When cinnabar HgTe (P3121) is calculated with r²SCAN, the volume is 32.8 Å³ per atom. As measured, HgTe (F-43m) has a volume of 33.85 Å³/atom (diffraction).
We ran r2SCAN+U on Ba2MnTiO6 (Fm-3m, No. 225) and found that its volume is 12.3 Å³ per atom.
When Ba2NdMoO6 (P-1) is calculated with r2SCAN+U, the volume is 15.7 Å³ per atom. In experiments on it, the volume is 15.36 Å³/atom (diffraction).
We ran GGA-PBE on cubic CoZrF6 and found that its volume is 16.9 Å³ per atom. Experimentally, it has a volume of 15.93 Å³/atom (diffraction).